Computed values

According to r2SCAN+rVV10, GeSbSe4 (Imm2) has a net spin moment of 0.0 μB/atom.

According to DFT (r2SCAN), CrAgGe2 (P4/mmm) has a computed band gap of 0.0 eV.

According to DFT (r2SCAN), CrTa5N3 (chromium tantalum nitride) (Cm) has an E_form of -0.9 eV per atom.

According to hybrid DFT (HSE06), dolomite-type BaTi(BO3)2 has a computed band gap of 4.2 eV.

According to DFT (r2SCAN), ScSiO3 (C2/m) has a density of 3.40 g/cc, an energy above the convex hull of competing phases of 43 meV/atom and a cohesive energy (E_coh) of 6.72 eV per atom.

According to r2SCAN+rVV10, Co2Sc2Se5 (cobalt scandium selenide) (R-3m) has a maximum atomic magnetic moment μ_max of 2.15 Bohr magnetons, a magnetisation μ_0M of 0.00 T, a Fermi-level spin polarization magnitude of 0.00 % and a magnetic energy difference ΔE = E_other − E_FM (lowest-energy other order) of -131 meV per magnetic atom.

According to DFT (r2SCAN), ScHfGe2N5 (P-1) has a density of 6.56 g/cc and a cohesive energy (E_coh) of 5.67 eV per atom.

At the DFT (r2SCAN) level, intermetallic InBi (P4/nmm) shows a mean atomic volume of 32 Å³/atom. As measured, it has a volume of 29.88 Å³/atom (diffraction).